tetragonal Al2InN3 [No. 119] | DFT-HSE06 | calculated VBM–CBM gap: 3.0 eV
orthorhombic GaAlO3 [No. 36] | HSE06+D3(BJ) | calculated VBM–CBM gap: 5.1 eV; vs lab value: GaAlO3 (alloy, R-3c): band gap 6.45 eV (film, XPS energy-loss onset)
B2AsP [Pmc21] | DFT-HSE06 | calculated VBM–CBM gap: 1.5 eV
rhombohedral ZnGeN2 [No. 166], (10-10) in-plane biaxial strain of +1% | DD-r2SCANH | calculated VBM–CBM gap: 1.9 eV; vs lab value: unstrained ZnGeN2 (Pna21): band gap 3.2 eV
orthorhombic Y3SbSe2 [No. 71], constrained to the Y3SbTe2 lattice | DFT-HSE06 | calculated VBM–CBM gap: 0.0 eV
tetragonal AgCu3Cl4 [No. 121], (001) in-plane biaxial strain of +1.6% | HSEsol | calculated VBM–CBM gap: 2.1 eV
orthorhombic Zn3Sr2 [No. 71] | DFT-HSE06 | calculated VBM–CBM gap: 0.0 eV
ScAl4N5 [I-4m2] | r2SCAN+rVV10 | calculated VBM–CBM gap: 3.0 eV; vs lab value: Al0.8Sc0.2N (alloy, P63mc): band gap 5.0 eV (film, absorption edge from spectroscopic ellipsometry)
tetragonal CuAu4Ni [No. 123] | DFT-PBEsol | calculated VBM–CBM gap: 0.0 eV
LaLuAg2Cu2Zn6 [Imm2], +0.8% biaxial strain in the (010) plane | r2SCAN+SOC | calculated VBM–CBM gap: 0.0 eV
Cu2VS4 [P-42m] | mBEEF | calculated VBM–CBM gap: 0.0 eV
Sn3Ge8Pb [P3m1] | sX-LDA | calculated VBM–CBM gap: 0.0 eV